DFT results

crystal; space group; method; V/N [Å^3/atom]; experimental value
CdI2-type VCl2; -; vdW-DF2; 23; -
zircon-type YbPO4; -; revPBE; 12; volume = 11.52 Å³/atom (diffraction)
CaB4O7; P21/c; r2SCAN+D3; 10; -
LuAu2; I4/mmm; r2SCAN+D3; 19; -
α-MoO3; -; r2SCAN+D4; 13; volume = 12.69 Å³/atom (diffraction)
tetragonal BiOCl; -; revTPSS; 19; volume = 18.52 Å³/atom (diffraction)
orthorhombic BiNbO4; -; HSE06; 14; volume = 13.83 Å³/atom (diffraction)
C15 RbBi2; -; BLYP; 41; -
monoclinic Hg2SO4; P2/c; LDA; 16; volume = 16.61 Å³/atom (diffraction)
tetragonal intermetallic RuIn3; P42/mnm; BEEF-vdW; 24; -
HfAg; P4/nmm; revPBE; 20; -
L12 PdAu3; Pm-3m; HSE06; 17; -
cubic copper aluminum oxide CuAl2O4; Fd-3m; rev-vdW-DF2; 10; volume = 9.33 Å³/atom (diffraction)
monoclinic silver vanadium oxide Ag3VO4; C2/c; rev-vdW-DF2; 15; volume = 14.58 Å³/atom (100 K, diffraction)
half-Heusler TiNiSn; F-43m; LDA; 16; volume = 17.44 Å³/atom (diffraction)
Zr2InC MAX phase; P63/mmc; r2SCAN+D3; 18; -
pyrochlore Y2Ti2O7; -; LAK; 12; volume = 11.70 Å³/atom (293 K, diffraction)
orthorhombic cobalt phosphide CoP; Pnma; rev-vdW-DF2; 11; volume = 11.66 Å³/atom (diffraction)
hexagonal rhenium boride ReB4; P63/mmc; r2SCAN+D4; 8; -
rhombohedral cadmium chloride CdCl2; R-3m; PBE; 30; volume = 24.94 Å³/atom (diffraction)
gamma-Ni31Si12; -; revPBE; 11; volume = 11.01 Å³/atom (diffraction)
FeAl2O4; Fd-3m; HSE06; 10; volume = 9.69 Å³/atom (diffraction)
monoclinic Na6Si3OS8; P21/c; B3LYP; 23; -
L12 ScRh3; -; r2SCAN; 15; volume = 14.81 Å³/atom (diffraction)